Calculated properties

BeAl2O4 in Fd-3m by DFT (PBEsol) -> volume per atom 8.2 Å³/atom; vs expt.: BeAl2O4 (Pnma): volume = 8.14 Å³/atom (diffraction)
zincblende zinc polonide by r2SCAN+rVV10 -> volume per atom 31.1 Å³/atom; vs expt.: volume = 31.39 Å³/atom (diffraction)
Ba2PtScO3 in P4/nmm, #129 by DFT (r2SCAN) -> volume per atom 18.8 Å³/atom
RhPd3SnTe in Pmn2_1, #31 by r2SCAN+rVV10 -> volume per atom 17.4 Å³/atom
Mo3As in I-42m by DFT (r2SCAN) -> volume per atom 15.4 Å³/atom
manganese telluride (MnTe) in P4/nmm, #129 by r2SCAN+rVV10 -> volume per atom 28.8 Å³/atom; vs expt.: MnTe (P63/mmc): volume = 24.89 Å³/atom (diffraction)
Gd8Lu4Al17Si3O45N3 in P1 by DFT (r2SCAN) -> volume per atom 10.9 Å³/atom
CaLaPd2Sb in Imm2 by DFT (r2SCAN) -> volume per atom 23.5 Å³/atom